Calculated properties

compound & space group & case & expt. & theory & average volume per atom [Å^3/atom] \\
\hline
SnKSb & P63mc & - & volume = 35.89 Å³/atom (diffraction) & MS2 & 36 \\
LaCsNF & R3m & uniaxially strained by -1.5% along [11-20] & - & CHGNet 0.3.0 (machine-learned potential) & 23 \\
AlNaSi & P4/nmm & biaxially strained by +1% in the (110) plane & unstrained AlNaSi (P4/nmm): volume = 21.03 Å³/atom (diffraction) & r2SCAN & 21 \\
ordered Si0.5Ge0.5 & Pmma & biaxially strained by +1.2% in the (100) plane & - & PET-MAD-S 1.6 (machine-learned potential) & 22 \\
ordered Si0.5Sn0.5 & Cm & - & - & PET-OMAD-S (machine-learned potential) & 27 \\
Ag3CuIn8 & C222 & -0.8% uniaxial strain along [100] & - & PBE & 23 \\
B35 iron monogermanide & - & antiferromagnetic order between adjacent (0001) planes & FeGe (P213): volume = 12.89 Å³/atom (diffraction) & PBE & 14 \\
ordered ZnS0.5Se0.5 & Cm & - & - & PET-OMAD-S (machine-learned potential) & 21 \\